Computed values

harmonic transition-state theory on r2SCAN+rVV10//rev-vdW-DF2 gives the reaction Al(CH3)3* → Al(CH3)2* + CH3* on Al-terminated θ-CuAl2(001) precovered with 6.8 CH3 per nm² (1.46 nm² cell) (remark: the same calculation in rev-vdW-DF2 missed its lab check on clean surfaces' barriers; the surface itself rearranges; the layer rearranges into a higher form than its reference, and a lower one may exist) a base-10 logarithm of the forward reaction rate constant in s⁻¹ at 200 °C of 1.7, a base-10 logarithm of the forward reaction rate constant in s⁻¹ at 300 °C of 3.3, a base-10 logarithm of the forward reaction rate constant in s⁻¹ at 400 °C of 4.4, a base-10 logarithm of the per-site reverse rate constant in s⁻¹ at 300 °C and unit coverages of 6.8 and a common logarithm of the reaction probability per surface collision from the gas phase at 300 °C, layer blocking not included of -9.3. r2SCAN gives Ti at an Cu site in a-Cu<sub>50</sub>Ta<sub>50</sub> (arithmetic mean over sites) (remark: not checked against measurements; a learned potential made the glass; only 1 site gave a value; sites were chosen for an easy hop of the host's atom) a migration energy for exchange with a neighbouring Cu vacancy of 0.60 eV. HSE06 gives Zn on Hf's site near the interface of amorphous HfO2 on amorphous InGaZn4O7 (1.0 Å into the amorphous HfO2 from interface 1, at a site bonded to 5 O) (remark: one site in one model; this method missed its lab check) an isotropic 17O hyperfine parameter at the most spin-polarized atom in charge state +1 of -39.9 MHz. r2SCAN-D4/SMD//B3LYP-D4 predicts that aqueous Ge-Ge bond oxidation with H<sub>2</sub>O<sub>2</sub> as the oxidant in the Ge(SiH<sub>3</sub>)<sub>2</sub>(OH)-GeH<sub>3</sub> cluster used to model SiGe (3 additional explicit water molecules, 1 M etchant, single-step oxidation) (remark: this method missed its lab check) has a Gibbs free energy of the reactant complex relative to the separated reactants at 25 °C of 15.2 kJ/mol, a Gibbs energy of the transition state relative to the separated reactants (2 Ge-O bonds form, Ge-Ge breaks, O-O breaks and 2 H transfers, 25 °C) of 92.2 kJ/mol and a relative Gibbs energy of the post-reaction complex (25 °C, separated reactants as zero) of -345.0 kJ/mol. r2SCAN predicts that a freestanding 1.82 nm (110) film of nickel monoaluminide (space group Pm-3m) (9 atomic layers thick, top surface covered by an ordered hydrogen overlayer at 8.6 atoms nm⁻²) (remark: not checked against measurements) has an E<sub>ads</sub> per H atom (vs. ½ H<sub>2</sub>, negative = exothermic, ZPE excluded) of -0.39 eV. r2SCAN+rVV10 gives phosphorus substituting for selenium in a free-standing black-phosphorus-like puckered SnSe monolayer (remark: a shallow level, mostly set by the cell's size; depends on the cell's size; such values missed their lab check) an ε(0/−1) − E<sub>v</sub> of 0.29 eV, an E<sub>c</sub> − ε(0/−1) of 1.10 eV and a Fermi-level position of the 0/-1 charge-state transition, with the vacuum level as zero of -4.37 eV. r2SCAN gives V<sub>B</sub> in h-boron nitride (space group P6<sub>3</sub>/mmc) (defect charge -3, lattice constants taken from experiment) (remark: such values missed their lab check, which had only other elements) a boron 1s initial-state chemical shift in binding energy, referenced to the perfect lattice and averaged over the 2 atoms in the lower-valued of 2 distinct sets lying 2.5 Å from the centre of the defect of -2.25 eV, an initial-state ΔE<sub>B</sub>(B 1s) w.r.t. perfect crystal (avg. of 2 atoms at r = 2.5 Å from defect center, higher-valued of 2 site types at this r) of -2.09 eV, an initial-state contribution to the B 1s XPS binding-energy shift from the pristine crystal, averaged over 2 atoms 2.6 Å from the defect centre of -2.29 eV, a B 1s E<sub>B</sub>(defective) − E<sub>B</sub>(pristine) in the initial-state picture for an atom 2.8 Å from the defect centre of -2.02 eV, an initial-state contribution to the B 1s XPS binding-energy shift from the pristine crystal, averaged over 2 atoms 2.9 Å from the defect centre of -2.51 eV and a B 1s E<sub>B</sub>(defective) − E<sub>B</sub>(pristine) in the initial-state picture for an atom 3.4 Å from the defect centre of -2.82 eV. r2SCAN-D4/SMD//B3LYP-D4 with 12 explicit outer waters predicts that [Ga(H<sub>2</sub>O)<sub>6</sub>]³⁺(aq) + C<sub>4</sub>H<sub>5</sub>NO<sub>4</sub>²⁻(aq) ⇌ [Ga(C<sub>4</sub>H<sub>5</sub>NO<sub>4</sub>)(H<sub>2</sub>O)<sub>3</sub>]⁺(aq) + 3 H<sub>2</sub>O (ligand, in any protonation state: iminodiacetate) (remark: the same calculation in ωB97M-V/SMD missed its lab check; the method's mean absolute error on like measurements is 1.9 log units; a structure keeps a stray imaginary mode) has a log K for binding at 25 °C of 18.3. ωB97M-V without VV10//ωB97X-D3(BJ) gives gaseous YO (name: yttrium monoxide) a permanent dipole moment of 4.53 D. r2SCAN gives an O atom (bonded to 2 In, 1 Ga and 1 Zn; 3.98 Å from the defect) at an O vacancy holding one H (charge +1; as H on metal; the missing O was bonded to 2 In and 1 Ga; nearest metals Ga at 1.6 Å, In at 2.1 Å, In at 2.9 Å, In at 3.1 Å and Ga at 3.2 Å) in amorphous 4:2:3 indium-gallium-zinc oxide (remark: such values missed their lab check; a learned potential made the glass) a C_Q(¹⁷O) of 1.93 MHz and an asymmetry parameter of the nuclear quadrupole interaction of 0.76. PBEsol on HSE06 geometries gives the model's 2 Ge atoms bonded to four Si in the Si0.5Ge0.5 in a stack of HfO2/SiO2 on Si0.5Ge0.5(001) strained to Si (remark: atoms' shifts narrowly missed their lab check; one small model of the interface; the alloy is an ordered stand-in) an average initial-state Ge 2p core-level shift relative to the mean binding energy inside the Si<sub>0.5</sub>Ge<sub>0.5</sub> of -0.17 eV, a minimum initial-state ΔBE(Ge 2p) vs. mean line in the Si<sub>0.5</sub>Ge<sub>0.5</sub> interior of -0.26 eV and a highest initial-state Ge 2p core-level shift with respect to the mean in the Si<sub>0.5</sub>Ge<sub>0.5</sub> interior of -0.07 eV. r2SCAN on r2SCAN+rVV10 geometries gives a surface Si atom (bonded to 3 Si and 4 Ti, and to C of the adsorbate; 0.1 Å above the adsorbate-free surface's top heavy atom) beside intact adsorbed acetone on pristine C54 TiSi<sub>2</sub>(001) (adsorbed at a surface density of 0.64 × 10¹⁴ per cm²) (remark: the thin slab distorts; the surface is metastable, as it has a lower form) a ground-state partial charge on Si from Bader analysis of 0.12 e and a Bader charge on Si in the core-hole state, including the charge of the hole of -0.62 e. HSE06 on r2SCAN geometries predicts that an O atom (bonded to 2 In, 1 Ga and 1 Zn; 3.34 Å from the defect) at interstitial H (charge -1; as a hydroxyl; nearest metals Zn at 2.3 Å, Ga at 2.4 Å, Zn at 2.6 Å, Ga at 2.7 Å and Zn at 2.7 Å) in InGaZnO<sub>4</sub> in the amorphous phase (remark: such values missed their lab check; a learned potential made the glass; the structure isn't a minimum in HSE06; it may ionize in a larger cell; metals trap two of the electrons, and in HSE06 such forms are almost never as stable as charge +1; includes a lasting rearrangement of the glass) has a C_Q(¹⁷O) of 3.81 MHz. r2SCAN-D4//ωB97X-D3(BJ) predicts that the gas-phase ion-pair formation e⁻ + AlPhCl2 → AlCl2⁻ + Ph⁺ + e⁻ (remark: not checked against measurements) has a thermochemical threshold at 0 K of 9.87 eV. optB88-vdW//rev-vdW-DF2 predicts that the reaction SiHCl2* → SiHCl* + Cl* on Rh(211) (remark: not checked against measurements) has a ΔE<sub>r</sub> (each adsorbed species calculated separately) of -0.81 eV. PBEsol on r2SCAN geometries predicts that Mo at an Ni site in a-Ni<sub>55</sub>W<sub>45</sub> (arithmetic mean over sites) (remark: not checked against measurements; a learned potential made the glass; only 2 sites gave a value; sites were chosen for an easy hop of the host's atom) has a dopant–vacancy pair binding energy, adjacent Ni vacancy, positive if attractive of -0.02 eV. RPBE//r2SCAN+rVV10 gives the etch reaction ScF3(s) + CH4(g) → ScF2(CH3)(g) + HF(g) of bulk solid phase of ScF<sub>3</sub> (space group Pm-3m) (remark: only r2SCAN+rVV10 has a lab check's verdict) a net reaction energy per atom removed of 5.05 eV. DD-r2SCAN predicts that C<sub>i</sub> in monoclinic hafnium dioxide (total magnetic moment 0 μB for q = +4 and 1 μB for q = +3, metastable configuration at q = +4) (remark: one charge is never the lowest (negative U); other motions may carry the capture; such barriers missed their lab check, and real ones can be far lower) has a Marcus activation energy for electron capture by the defect in charge state +4 of 0.26 eV. CCSD(T)//ωB97X-D3(BJ) gives gas-phase dissociative attachment (e + SnF<sub>2</sub>(NH<sub>2</sub>) → NH<sub>2</sub>⁻ + SnF<sub>2</sub>) (remark: not checked against measurements) a thermochemical threshold at 0 K of 0.29 eV. r2SCAN+rVV10 gives a short-circuited capacitor of tetragonal P4mm KNbO<sub>3</sub>(001) with Ni-terminated NiAl(001) electrodes (NbO<sub>2</sub>-terminated film of 17 cation planes, NiAl electrodes (CsCl structure) coherently strained to the film, sharp interfaces, monodomain) (remark: not checked against measurements) a second in-plane principal strain ε<sub>2</sub> of the electrode lattice-matched to the film (tension positive) of -1.7 % and a higher principal epitaxial strain of the electrode on the film (tensile positive) of -1.7 %. PBEsol predicts that Ru at the [1-10] Σ11 (332) symmetric tilt grain boundary in bcc Mo (areal solute density 1/0.93 nm⁻²) (remark: only its sign in r2SCAN was checked against measurements) has a Rice-Wang change in work of separation per solute atom, solute at its most stable site on either fracture surface (negative if embrittling) of 0.52 eV. HISS gives substitutional N at the O site in a-InGaZnO with In:Ga:Zn = 5:1:3 (O site with Zn–O = 2.10 Å and In–O = 2.10, 2.12, 2.33 Å before defect formation) (remark: a learned potential made the glass; not checked against measurements, and a related check on crystals missed; a single hole may be bound too weakly; one site in one model) a correlation energy U including structural relaxation of 0.24 eV. r2SCAN+rVV10 gives the reaction Co(py)2* + 2 Cl* → Co vacancy + CoCl2(py)2(g) (py = pyridine) at a top Co atom (originally bonded to 5 Cl) on CoCl2(10-14) (1.49 nm² cell) (remark: not checked against measurements) an E<sub>des</sub> of the etch product of 1.88 eV. r2SCAN+rVV10 gives rock salt AlN with Mg on 25% of the cation sites and Si on 25% of the cation sites (stress-free, one quasi-random Al24Mg12Si12N48 cell) (remark: this method missed its lab check) an E − E<sub>wz</sub> of 336.2 meV per formula unit. r2SCAN-D4//PBE0-D3(BJ) gives the gas-phase reaction HfBr3 → HfBr2 + Br (remark: not checked against measurements) a ΔH_298K of reaction of 455.7 kJ/mol. r2SCAN-D4/SMD//B3LYP-D4 gives HF-induced Si–N scission of Si(OSiH<sub>3</sub>)<sub>3</sub>-NHSiH<sub>3</sub> (SiON cluster model) in water (1 M etchant, 3 more waters treated explicitly, associative channel) (remark: this method missed its lab check; the change with temperature is unreliable; ωB97M-V's Si-N barriers are far below those from measured etch rates) a log10 of the reaction rate per bond in 1/s from the Eyring equation at 80 °C with 1 M etchant of 3.5. ωB97M-V/C-PCM//B3LYP-D4 gives the wet-etch step in which aqueous H<sub>2</sub>O<sub>2</sub> breaks the Si-O bond of the SiO<sub>2</sub> cluster model Si(OSiH<sub>3</sub>)F<sub>2</sub>-OSiH<sub>3</sub> while keeping its own O-O bond (1 M etchant, 3 more waters treated explicitly, associative channel) (remark: this method missed its lab check; the change with temperature is unreliable) a log10 of the reaction rate per bond in 1/s from the Eyring equation at 80 °C with 1 M etchant of 0.1. transition-state theory on r2SCAN+rVV10 predicts that the reaction [C5H14NSi]* + Ta(NMe2)5 → NMe2* + [C5H14NSi]Ta(NMe2)4* (Ta(NMe2)5 = pentakis(dimethylamido)tantalum) at a full inhibitor layer of (dimethylamino)trimethylsilane (bound by SiMe3(NMe2) → SiC5H14N* + ½ H2; 1.9 per nm²), less one molecule per cell, on pristine Ru(0001) (1.57 nm² periodic slab, gas held at 10 Pa) (remark: not checked against measurements; from a constrained structure, not a true saddle; the final products' energy is unknown; with estimated vibrations) has a log₁₀ of the net reaction rate per surface site (s⁻¹) at 150 °C, side reactions ignored of -30.2, a log₁₀ of the net reaction rate per surface site (s⁻¹) at 250 °C, side reactions ignored of -25.2 and a log₁₀ of the net reaction rate per surface site (s⁻¹) at 350 °C, side reactions ignored of -22.2. r2SCAN+rVV10 predicts that a surface O atom (bonded to H and 2 Al; donating an H bond to O; 2.5 Å below the adsorbate-free surface's top heavy atom) beside intact adsorbed TiF4 on non-crystalline Al<sub>2</sub>O<sub>3</sub> carrying 7.2 OH per nm² of surface (adsorbed at a surface density of 0.90 × 10¹⁴ per cm²) (remark: one small patch, and a learned potential made the glass; the surface is metastable, as it has a lower form; partly dissociated, with a bond stretched by over 18%; a bond of the surface opens) has an O–H bond length of 1.00 Å, an O-Al bond length (min) of 1.79 Å, a longest O–Al bond length of 1.80 Å and a d(H···O) of the donated H-bond of 1.73 Å. CCSD(T)//ωB97X-D3(BJ) predicts that the ReO<sub>2</sub>(OH) + O channel of gas-phase ReO<sub>3</sub>(OH) dissociation (remark: not checked against measurements; some of this molecule's thresholds have a large triples correction) has a 0 K bond dissociation energy of 5.84 eV. a collision-limit estimate on PBE0-D3(BJ) gives the gas-phase reaction Hf(NMe2)(OiPr)3 → Hf(NMe2)(OiPr)2 + OiPr (remark: not checked against measurements) an upper bound on log10(k∞/s⁻¹) at 200 °C of -32.9, an upper bound on log10(k∞/s⁻¹) at 300 °C of -23.6 and an upper bound on log10(k∞/s⁻¹) at 400 °C of -17.1. optB88-vdW//rev-vdW-DF2 gives CdCl2-type nickel diiodide (remark: open d shells are described poorly without a U; only collinear orders in a small cell were searched) a total magnetization per formula unit of 0.00 μ_B and a maximum atomic magnetic moment μ<sub>max</sub> of 1.21 μ_B. In the lab, it shows an ordered moment of 1.6 μB (for Ni, 4.2 K, neutron diffraction).